First-principles data

Calculations on FeBiSc₂O₆ (space group R3) (+4.5% equibiaxial strain in (11-20)) with PBEsol yield a magnetization M of 0.5 μB per atom.
Calculations on Mn₂Sr₂O₅ (space group Pbam) (alternating spin-up and spin-down (100) planes) with LDA+U yield a magnetization M of 0.0 μB per atom.
Calculations on L10 FeNi (space group P4/mmm) (-1% biaxial strain in the (001) plane) with RPBE yield a magnetization M of 1.6 μB per atom. As measured, unstrained Fe0.5Ni0.5 (alloy, Fm-3m) has a saturation moment per atom of 1.65 μB (magnetisation).
With TPSS, we obtain for LiMnO2 (space group P2/c) (at 6 GPa) a magnetization M of 0.0 μB per atom.
With RPBE, we obtain for Pb₂Pd₃Co₅Ge₂ (space group Pmm2) (P = 4.5 GPa) a magnetization M of 0.2 μB per atom.
With RPBE, we obtain for MnGeO₃ (space group R3c) (-3.6% equibiaxial strain in (0001)) a magnetization M of 0.0 μB per atom.
Calculations on MnSbS₂Br (space group C2/m) (FM spin arrangement) with HSE06 yield a magnetization M of 1.0 μB per atom.
Calculations on NiAs-type CrSb (space group P6₃/mmc) with PBE yield a magnetization M of 1.3 μB per atom.
With PBE, we obtain for Co₇Fe₉ (space group Pm-3m) (uniaxially strained by -0.8% along [110]) a magnetization M of 2.3 μB per atom.
Calculations on Sn₂Co₃ (space group R-3m) ((0001) plane strained biaxially by +4.5%, remaining dimensions unchanged) with PBE yield a magnetization M of 0.4 μB per atom.
Calculations on GdPt4In (space group F-43m) (-0.75% biaxial strain in the (001) plane) with rSCAN yield a magnetization M of 1.2 μB per atom.
Calculations on Sn₆Mn₆Y (space group P6/mmm) (uniaxially strained by -1.2% along [0001]) with PBE yield a magnetization M of 1.0 μB per atom.
Calculations on K2NiF4-type CoK₂F₄ with PBEsol yield a magnetization M of 0.4 μB per atom.
Calculations on IrRhCo2 (space group Cm) (+1% uniaxial strain along [010]) with PBEsol yield a magnetization M of 0.6 μB per atom.
Calculations on NiPtCoFe₃ (space group P3m1) ((0001) plane strained biaxially by -2.25%, remaining dimensions unchanged) with PBEsol yield a magnetization M of 1.5 μB per atom.
With r2SCAN, we obtain for FeVNa₂O₄ (space group C2) a magnetization M of 0.9 μB per atom.
With r2SCAN, we obtain for V₄Mn₃BaO₁₂ (space group P1) a magnetization M of 0.9 μB per atom.
Calculations on VTiO₄ (space group P2₁/c) with r2SCAN yield a magnetization M of 0.2 μB per atom.
Calculations on Cd₂Cu₅GdLi₄ (space group P4/mbm) with PBE+U yield a magnetization M of 0.7 μB per atom.
With PBE+U, we obtain for La3CrO6 (space group Cmc21) a magnetization M of 0.3 μB per atom.
Calculations on ErS (space group F-43m) ((001) plane strained biaxially by -2.25%, remaining dimensions unchanged) with PBE yield a magnetization M of 1.2 μB per atom.
With PBEsol, we obtain for Mn3Fe4Ni (space group C2/m) a magnetization M of 1.6 μB per atom.
With rev-vdW-DF2, we obtain for Sr2TiRuO6 (space group I4/m) (+2.4% biaxial strain in the (001) plane) a magnetization M of 0.2 μB per atom.
Calculations on fcc Ni (alternating spin-up and spin-down (111) planes) with LDA yield a magnetization M of 0.0 μB per atom. In experiments on Ni (Fm-3m), the saturation moment per atom is 0.6 μB (bulk).